Calculated properties

Crystal & Space group & Theory & Remark & Result & measured \\
\hline
cubic thallium ytterbium fluoride (TlYbF3) & Pm-3m & DFT-PBEsol & 4f levels left out & hole mass (harmonic mean over directions) 1.064 m_e; shear modulus (Hill average) 31.60 GPa; Young's modulus (Hill average) 82.67 GPa; elastic constant C11 158.0 GPa; elastic constant C12 28.62 GPa & - \\
La3Au2 & P4/mbm & DFT-HSE06 & - & volume 29.6 Å³/atom & - \\
trigonal lithium molybdenum fluoride (Li2MoF6) & P312 & OFR2 & - & volume 10.9 Å³/atom & Li2MoF6 (P42/mnm): volume = 11.21 Å³/atom (diffraction) \\
TaIrCo4 & F-43m & DFT (LDA) & - & theoretical band gap 0.00 eV & - \\